Calculated properties

We ran LDA on the (010) facet of orthorhombic Ti2N2O (Cmc21) (6.0 Å film) and found that its electron affinity is 2.9 eV. We ran GGA-PBEsol on a neutral v_{P} center (next to 4 Ti and 2 Zr) in a sheet of ordered Zr0.5Ti1.5Te2P (20-atom cell) and found that its work function is 4.9 eV. We ran r2SCAN+rVV10 on rhombohedral BiSbI6 (R3) and found that its mean electron mass is 0.52 m_e. When a (10-10) thin film of PtSn (about 7 Å thick, with Ge for the outermost Sn) is calculated with r²SCAN, the density of states within about 0.2 eV of the Fermi level is 0.429 states/eV per atom. When the (0001) facet of hexagonal Mn3Ge (P63/mmc) (4.2 Å film) is calculated with GGA-PBE, the mean distance to the nearest neighbour is 2.478 Å, the distance between the film's outermost nuclei is 2.667 Å and the shortest distance between two atoms is 2.434 Å. When orthorhombic ordered Sn0.75Si0.125Ge0.125O2 (Immm) is calculated with MACE-MPA-0 (machine-learned potential), the shear modulus (Hill average) is 98.44 GPa, the Young's modulus (Hill average) is 251.2 GPa, the highest zone-centre vibration of the computed cell is 741.8 cm⁻¹ and the energy of mixing from Sn3GeO8 and Sn3SiO8 in the Cmmm structure is 2.269 meV/atom. We ran PET-OMat-S (machine-learned potential) on cubic ordered Cd0.25Hg0.75Se (P-43m) and found that its energy of formation is -0.3 eV/atom. We ran GGA-PBE on the (11-20) surface of WC-type NbN (P-6m2) (8.8 Å film) and found that its density of states within about 0.2 eV of the Fermi level is 0.548 states/eV per atom. We ran PET-OMAD-S (machine-learned potential) on hexagonal TiNbAlC (P-6m2) and found that its energy of formation is -0.7 eV/atom. We ran GGA-PBE on the (111) surface of Ag (Fm-3m) (14.0 Å film) and found that its density of states within about 0.2 eV of the Fermi level is 0.278 states/eV per atom. We ran PBE+D3(BJ) on TlGaSeTe (P-6m2) and found that its calculated gap between filled and empty levels is 0.000 eV and its calculated widest gap near the Fermi level is 0.277 eV. When the (111) facet of L12 Fe3Ni (6.0 Å film) is calculated with GGA-PBE, the density of states within about 0.2 eV of the Fermi level is 1.141 states/eV per atom, the spin polarisation near the Fermi level is -50.71 % and the largest spin moment on one atom is 2.676 μB. When tetragonal Li2SrGeS4 (I-42m) is calculated with r²SCAN, the volume is 21 Å³/atom. In the lab, it shows a volume of 20.73 Å³/atom (293 K, diffraction). We ran GGA-PBEsol on Mn substituting for Cu in chalcopyrite CuGaSe2 (I-42d) (under -1.6% of biaxial strain in the (001) plane, 1 in 8) and found that its calculated gap between filled and empty levels is 0.000 eV. When the (10-10) facet of α-tantalum hemicarbide (P-3m1) (5.4 Å film) is calculated with GGA-PBEsol, the work function is 3.8 eV. When the (10-10) facet of wurtzite aluminum phosphide (16.7 Å film) is calculated with HSE06@PBE, the electron affinity is 3.6 eV.